Lattice constant a: theory against experiment

### AuCu3-type ScIn3 (Pm-3m)
| source | value | notes |
|---|---|---|
| GGA-PBE | 4.538 Å | calculated |
| GGA-PBEsol | 4.454 Å | calculated |
| r²SCAN | 4.497 Å | calculated |
| experiment | 4.46 Å | diffraction |
| experiment | 4.477 Å | Cu3Au type |

### wurtzite ZnO
| source | value | notes |
|---|---|---|
| GGA-PBEsol | 3.232 Å | calculated |
| r²SCAN | 3.238 Å | calculated |
| LDA | 3.187 Å | calculated |
| experiment | 3.24 Å | wurtzite |
| experiment | 3.25 Å | - |
| experiment | 3.249 Å | wurtzite, 298 K, natural zincite |

### Be15Hf6Ni8 (Fm-3m)
| source | value | notes |
|---|---|---|
| GGA-PBE | 10.95 Å | calculated |
| experiment | 10.99 Å | G phase, Mg6Cu16Si7 type |

### ThAu2 (P6/mmm)
| source | value | notes |
|---|---|---|
| r²SCAN | 4.776 Å | calculated |
| GGA-PBEsol | 4.745 Å | calculated |
| experiment | 4.747 Å | diffraction |

### Li2PtAl (F-43m)
| source | value | notes |
|---|---|---|
| GGA-PBEsol | 5.993 Å | calculated |
| r²SCAN | 6.014 Å | calculated |
| experiment | 5.996 Å | diffraction |

### NaSnN (P63mc)
| source | value | notes |
|---|---|---|
| r2SCAN+D3(BJ) | 3.317 Å | calculated |
| r²SCAN | 3.333 Å | calculated |
| GGA-PBEsol | 3.321 Å | calculated |
| experiment | 3.331 Å | 220 K, diffraction |

### Ba4Ga4SnSe12 (P-421c)
| source | value | notes |
|---|---|---|
| PBE0 | 13.8 Å | calculated |
| r²SCAN | 13.78 Å | calculated |
| HSE06 | 13.81 Å | calculated |
| experiment | 13.607 Å | 153 K, diffraction |
| experiment | 13.607 Å | tetragonal |

### ThPt2B2C (I4/mmm)
| source | value | notes |
|---|---|---|
| r²SCAN | 3.825 Å | calculated |
| experiment | 3.83 Å | polycrystal, powder X-ray diffraction |